Simulation summary

## TiO2 in C2/c
GGA-PBE results
computed band gap: 3.26 eV
measured: TiO2 (TiO2(B)): band gap = 3.0 eV (n-type)

## Ga3Al3N3As2P in P31m
r²SCAN results
cell volume per atom: 16.2 A^3/atom

## ordered Ta0.5Nb0.5C in P4/mmm
GGA-PBE results
remark: doubtful
mean Fermi velocity ⟨vF⟩: 8.479 10⁵ m/s

## ordered In0.75Ga0.25Se0.5S0.5 in P3m1, at 3 GPa
PBE+D3(BJ) results
remark: without LO-TO splitting
highest-frequency Γ mode without LO–TO splitting: 298 cm^-1

## ordered CdS0.8Se0.2 in I4/mmm
PET-OMat-S (machine-learned potential) results
arithmetic mean of the Voigt and Reuss shear moduli: 32.88 GPa
modulus of elasticity (Hill average): 85.05 GPa
elastic modulus C11: 111.3 GPa
elastic modulus C12: 48.10 GPa
elastic modulus C13: 45.50 GPa
elastic modulus C33: 116.4 GPa

## MnFe3 in P4/mmm
LDA results
remark: doubtful
mean Fermi velocity ⟨vF⟩: 2.312 10⁵ m/s
relative energy vs. the C2/m polymorph: 134.7 meV/atom

## RbSnF3 in Pm-3m
GGA-PBEsol results
remark: without LO-TO splitting
highest-frequency Γ mode without LO–TO splitting: 119 cm^-1

## cubic perovskite KNbO3, -0.75% biaxial strain parallel to (110)
GGA-PBE results
strain energy per atom: 1.933 meV/atom
half-trace of the in-plane stress tensor (compression negative): -2.788 GPa

## B1 TiC, ε_biax = +1.5% in the (001) plane, all other strains zero
GGA-PBE results
mean density of states in a window of roughly ±0.2 eV centred on EF: 0.153 states/eV per atom
mean Fermi velocity ⟨vF⟩: 5.655 10⁵ m/s
strain energy per atom: 8.578 meV/atom
half-trace of the in-plane stress tensor (compression negative): 8.646 GPa

## PbCl2-type BaCl2
PET-OMAD-S+D3(BJ) (machine-learned potential) results
cell volume per atom: 27.2 A^3/atom
measured: volume = 29.24 Å³/atom (diffraction)

## Hf2Zr3CN4 in R-3m, +1% biaxial strain parallel to (0001)
PET-MAD-S 1.6 (machine-learned potential) results
cell volume per atom: 12.3 A^3/atom

## Cs4HFBr2 in Cmmm
GGA-PBE results
formation energy from the elements: -1.58 eV atom⁻¹

## RuCoPt2Si8 in P4mm, using the RuCoNi2Si8 cell parameters
PW91 results
computed band gap: 0.00 eV

## ScCdInO4 in R3m, at 7.5 GPa
GGA-PBEsol results
remark: without LO-TO splitting
highest-frequency Γ mode without LO–TO splitting: 623 cm^-1

## ScSbSeTe2, sheet
RPBE results
remark: doubtful
IP: 5.66 eV

## YSc3Ga2N6 in P3m1
MACE-MPA-0 (machine-learned potential) results
cell volume per atom: 11.4 A^3/atom

## Pb2TiSnO6 in Fm-3m
GGA-PBEsol results
computed direct gap Eg,dir: 2.466 eV

## MgCo7O8 in P3m1
SevenNet-0 (machine-learned potential) results
remark: not the ground state; without LO-TO splitting
highest-frequency Γ mode without LO–TO splitting: 499 cm^-1

## zinc-blende BP, +2.25% biaxial strain parallel to (001)
r2SCAN+D3(BJ)-ATM results
min. optical phonon freq. at Γ (imag. as negative): 794.2 cm^-1
one-third of the trace of the high-frequency dielectric tensor: 8.780
measured: unstrained BP (zincblende, F-43m): electronic permittivity = 8.6

## VSe in P63/mmc
SCAN results
remark: not the ground state
mean density of states in a window of roughly ±0.2 eV centred on EF: 0.248 states/eV per atom
spin polarization around the Fermi energy: -14.83 %
largest local spin magnetic moment μ_spin: 2.514 Bohr magnetons

## Sc4CoP in P4/mcc
GGA-PBE results
total magnetic moment per atom: 0.00 μ_B/atom

## ZrS2, sheet, -0.75% uniaxial strain along a shortest lattice vector
GFN1-xTB (tight binding) results
remark: without LO-TO splitting
highest-frequency Γ mode without LO–TO splitting: 285 cm^-1

## AgAlS2 in P3m1, +2% strain applied along the [1-100] axis
PBE+D3(BJ) results
conduction-band effective mass: 0.19 m0

## NiAgRu2 in P4mm
SevenNet-0 (machine-learned potential) results
elastic modulus C44: 71.10 GPa
VRH Poisson's ratio: 0.399
polycrystalline longitudinal sound velocity: 4.748 km s⁻¹
aggregate shear-wave velocity VS: 1.946 km s⁻¹
Debye temperature ΘD from the average sound velocity: 271.2 K